{"compound": "Sr2HfRuO6", "space_group": "I4/m", "method": "SevenNet-l3i5 (machine-learned potential)", "cell volume per atom [A^3/atom]": 13}
{"compound": "C", "space_group": "Fd-3m", "system": "at 1.5 GPa", "method": "DFT-LDA", "cell volume per atom [A^3/atom]": 5, "lab value": "C (Fd-3m) at ambient pressure: volume 5.67 Å³/atom (313 K, diffraction)"}
{"compound": "Sc2InN3 (scandium indium nitride)", "space_group": "C2/m", "system": "under uniaxial strain of +0.75% in the [001] direction", "method": "PET-OMat-S (machine-learned potential)", "cell volume per atom [A^3/atom]": 12}
{"compound": "HfSSe", "space_group": "P3m1", "system": "-0.5% (0001) biaxial strain", "method": "PBE+D3(BJ)", "cell volume per atom [A^3/atom]": 23}
{"compound": "SnSi2O6", "space_group": "C2", "system": "+1.6% (001) biaxial strain", "method": "rigid-ion Morse (force field)", "cell volume per atom [A^3/atom]": 15}
{"compound": "MoSb2", "space_group": "Pnnm", "method": "PET-OMat-S (machine-learned potential)", "cell volume per atom [A^3/atom]": 25}
{"compound": "ordered HfGe0.5Sn0.5", "space_group": "R3m", "method": "DFT (PBEsol)", "cell volume per atom [A^3/atom]": 29}
{"compound": "LiScAs2O7", "space_group": "C2", "method": "PET-OMAD-S (machine-learned potential)", "cell volume per atom [A^3/atom]": 13}
{"compound": "ScPb2NbO6 (scandium lead niobium oxide)", "space_group": "P4/mmm", "method": "DFT (PBE)", "cell volume per atom [A^3/atom]": 14}
{"compound": "K4HgCS", "space_group": "R3m", "system": "-1% (0001) biaxial strain", "method": "DFT (PBEsol)", "cell volume per atom [A^3/atom]": 29}
{"compound": "CsGaF4", "space_group": "I-4m2", "method": "PET-MAD-S 1.6 (machine-learned potential)", "cell volume per atom [A^3/atom]": 20}
{"compound": "CSi13", "space_group": "R3", "method": "DFT (PBEsol)", "cell volume per atom [A^3/atom]": 18}
{"compound": "Mg2SbBr", "space_group": "R3m", "method": "SevenNet-0+D3(BJ) (machine-learned potential)", "remark": "doubtful: it relaxed to a cell whose proportions differ from the given one's by over 8%", "cell volume per atom [A^3/atom]": 31}
{"compound": "trigonal Se", "space_group": "P3221", "system": "+3% uniaxial strain along [11-20]", "method": "PET-MAD-S 1.6+D3(BJ) (machine-learned potential)", "remark": "doubtful: it relaxed to a cell whose proportions differ from the given one's by over 8%", "cell volume per atom [A^3/atom]": 28, "lab value": "unstrained Se (P3121): volume 27.26 Å³/atom (diffraction)"}
{"compound": "alpha-cristobalite SiO2", "system": "under uniaxial strain of +1% in the [110] direction", "method": "PET-OMat-S (machine-learned potential)", "cell volume per atom [A^3/atom]": 15, "lab value": "unstrained SiO2 (P41212): volume 14.40 Å³/atom (338 K, diffraction)"}
{"compound": "Mn-Co compound MnCo", "space_group": "Pm-3m", "method": "DFT-LDA", "cell volume per atom [A^3/atom]": 11}
{"compound": "ZrMoPBr", "space_group": "Pmm2", "method": "DFT-LDA", "cell volume per atom [A^3/atom]": 19}
{"compound": "CuCrO2", "space_group": "C2/m", "system": "at 10 GPa", "method": "DFT (PBEsol)", "cell volume per atom [A^3/atom]": 10, "lab value": "CuCrO2 (R-3m) at ambient pressure: volume 10.91 Å³/atom (diffraction)"}
{"compound": "Pb6SnS7", "space_group": "R-3", "method": "DFT (PBE)", "cell volume per atom [A^3/atom]": 27}
{"compound": "Ti2SiGe", "space_group": "Pmmm", "method": "DFT (PBE)", "cell volume per atom [A^3/atom]": 15}
{"compound": "CsKH6SnO6", "space_group": "R3", "system": "+1% (0001) biaxial strain", "method": "DFT (PBE)", "cell volume per atom [A^3/atom]": 12}
{"compound": "HgO (mercury oxide)", "space_group": "P3221", "system": "under uniaxial strain of -0.75% in the [1-100] direction", "method": "PBE+D3(BJ)", "cell volume per atom [A^3/atom]": 17, "lab value": "unstrained HgO (Imm2): volume 16.13 Å³/atom (diffraction)"}
{"compound": "ordered Ge0.25Si0.75O2", "space_group": "C2/m", "method": "r2SCAN meta-GGA", "cell volume per atom [A^3/atom]": 8}
{"compound": "Hg2BeS2Se", "space_group": "I-4m2", "method": "PBE+D3(BJ)", "cell volume per atom [A^3/atom]": 22}